DFT results

| crystal | symmetry | case | method | remark | result | expt. |
|---|---|---|---|---|---|---|
| Cd4SSe3 | Pmm2, #25 | Cl substituting for S (Cl_S), 1 in 4 | PBEsol+D3 | doubtful: it includes the strain energy of another functional's geometry | substitutional energy 0.71 eV | - |
| YPd6Zn5 intermetallic | Cmmm, #65 | (010) face, 6.2 Å film | DFT (r2SCAN) | - | density of states N(E) averaged over approximately E_F ± 0.2 eV 0.405 states/eV per atom | - |
| CaNbIr2Al intermetallic | I-4m2, #119 | (100) face, 4.1 Å film | DFT-LDA | - | density of states N(E) averaged over approximately E_F ± 0.2 eV 0.830 states/eV per atom | - |
| ScIn4AlN6 | P3m1 | Ge substituting for In (site 4 of 4), 1 in 16 | DFT (r2SCAN) | - | unit cell dimension a 3.453 Å; unit cell dimension c 16.68 Å; ⟨d⟩ from the doped site to its 4 NNs 1.901 Å; change in average atomic volume -1.157 % | - |
| InAl3PAsSb2 | Amm2, #38 | - | DFT (r2SCAN) | - | average distance between In and its 4 nearest neighbours 2.676 Å | - |
| Ru2RhAl3 intermetallic | P-3m1, #164 | (10-10) face, 10.9 Å film | DFT (r2SCAN) | - | density of states N(E) averaged over approximately E_F ± 0.2 eV 0.525 states/eV per atom | - |
| silver niobium sulfide (Ag3NbS4) | P-43m, #215 | Cd substituting for Ag (Cd_Ag), 1 in 12 | DFT-LDA | doubtful | cell spin magnetic moment 0.001 Bohr magnetons; largest local spin magnetic moment μ_spin 0.000 Bohr magnetons | - |
| (100)-oriented AlInAsSb surface | Pmn2_1, #31 | 10.8 Å film | SG4 | - | theoretical lowest direct bandgap 1.126 eV | - |
| YRhAu2 intermetallic | I4/mmm, #139 | (100) face, 6.0 Å film | DFT (r2SCAN) | - | density of states N(E) averaged over approximately E_F ± 0.2 eV 0.692 states/eV per atom | - |
| indium gallium phosphide (In3GaP4) | I-42m, #121 | (100) face, 5.8 Å film | hybrid DFT (HSE06) | - | conduction band minimum below the vacuum level 4.02 eV | - |
| V3GaIn2C3Ge3 | - | 2D sheet | DFT-LDA | doubtful | electron work function 4.29 eV | - |
| Sn2PtSe6 | C2/m | sheet, 1 layer | hybrid DFT (HSE06) | doubtful: this k-mesh is coarse for a metal | conduction band minimum below the vacuum level 4.45 eV | - |
| CuGa5Te8 | C2 | Sb substituting for Te (site 1 of 4), 1 in 24 | AK13 | - | theoretical largest energy gap near the Fermi level 0.842 eV; theoretical HOMO-LUMO gap 0.000 eV | - |
| PoHgSe2 | C2/m, #12 | 2D sheet, 1 layer | MGGAC | - | theoretical lowest direct bandgap 2.343 eV | - |
| Mo2SSe2Te | - | neutral Mo vacancy (next to 2 S, 2 Se and 2 Te) in a sheet, 36-atom cell | hybrid DFT (HSE06) | - | theoretical largest energy gap near the Fermi level 0.528 eV | - |
| Mg8Au3Sn2 intermetallic | Cmmm, #65 | - | TM | - | density of states N(E) averaged over approximately E_F ± 0.4 eV 0.310 states/eV per atom | - |
| Ru2CoCuAl2 intermetallic | P4/mmm, #123 | - | DFT (r2SCAN) | - | unit cell dimension a 2.896 Å; unit cell dimension c 8.903 Å; ρ 8.418 g cm⁻³; mean distance to the closest neighbouring atom 2.515 Å; smallest interatomic separation 2.480 Å | - |
| SnSe | P21/m | sheet, 1 layer | r2SCAN+rVV10 | doubtful: the cells may differ in a second way, such as a distortion that only some of them made, so their differences needn't come from the stated change | theoretical energy gap 1.19 eV | SnSe (alpha phase, Pnma): band gap 1.4 eV (few layers, film, 6 layers, 4.2 K, scanning tunneling spectroscopy) |
| HfMn4Ga intermetallic | F-43m, #216 | neutral C at an interstitial site (C_i), 24-atom cell, from the pure elements | r2SCAN+rVV10 | doubtful | ΔE_f -0.33 eV | - |
| iridium silicide (Ir2Si) | Pnma, #62 | - | DFT (r2SCAN) | - | unit cell dimension a 5.280 Å; b 3.984 Å; unit cell dimension c 7.671 Å | - |
| ruthenium nitride (RuN2) | Pnnm, #58 | Au substituting for Ru (Au_Ru), 1 in 8 | DFT-LDA | doubtful: it includes the strain energy of another functional's geometry | substitutional energy 2.87 eV | - |
| BaSrZn2SiSn | P3m1, #156 | neutral Zn vacancy (V_Zn) (next to 3 Sn), 24-atom cell | HSEsol | - | density of states N(E) averaged over approximately E_F ± 0.4 eV 0.212 states/eV per atom | - |
| (11-20)-oriented SnSc4C2Se surface | P-6m2, #187 | 5.1 Å film | hybrid DFT (HSE06) | - | conduction band minimum below the vacuum level 3.25 eV | - |
| VHf3CN3 | Amm2, #38 | - | r2SCAN+rVV10 | - | density of states N(E) averaged over approximately E_F ± 0.4 eV 0.258 states/eV per atom; near-E_F spin polarization 13.06 %; largest local spin magnetic moment μ_spin 1.578 Bohr magnetons | - |
| AlGa4N3P2 | C2, #5 | In substituting for Ga (In_Ga) (4-fold site), 1 in 12 | WC | doubtful: it includes the strain energy of another functional's geometry | substitutional energy 1.03 eV | - |
| L21 AlFeCo2 | - | Li substituting for Fe (Li_Fe), 1 in 8 | DFT-LDA | doubtful: it includes the strain energy of another functional's geometry | substitutional energy 0.19 eV | - |
| CaYPd6 | P-6m2 | neutral Pd vacancy (site 1 of 2), 24-atom cell | HISS | - | density of states N(E) averaged over approximately E_F ± 0.4 eV 0.238 states/eV per atom | - |
| AgGeSeS2 | C2/m, #12 | 2D sheet, 2 layers | DFT-LDA | - | electron work function 5.35 eV | - |
| Ba2Pt3AuGa4 intermetallic | P-4m2, #115 | neutral Pt vacancy (V_Pt) (4-fold site), 30-atom cell, from the pure elements | hybrid DFT (HSE06) | doubtful: it includes the strain energy of another functional's geometry | ΔE_f 1.55 eV | - |
| calcium tantalum oxide (Ca2Ta2O7) | Fd-3m, #227 | Sb substituting for Ca (Sb_Ca), 1 in 8 | optB88-vdW | - | cell spin magnetic moment 0.984 Bohr magnetons; largest local spin magnetic moment μ_spin 0.134 Bohr magnetons | - |
| lanthanum niobium oxide (La6NbO12) | R-3, #148 | (10-11) face, 13.2 Å film | DFT (PBEsol) | - | theoretical energy gap 0.00 eV | - |
| Al3Ga5As4Sb4 | Cm, #8 | Sn substituting for Sb (Sn_Sb) (site 1 of 4), 1 in 8 | hybrid DFT (HSE06) | - | theoretical largest energy gap near the Fermi level 0.276 eV; theoretical HOMO-LUMO gap 0.000 eV | - |